3R-LaCuO2, +3% uniaxial strain along [11-20] by MACE-MPA-0 (machine-learned potential) (remark: without LO-TO splitting) → highest Γ-point phonon frequency 621 cm⁻¹; vs measured: unstrained LaCuO2 (3-layer polytype, R-3m): highest zone-centre phonon = 652 cm⁻¹ (powder, Raman)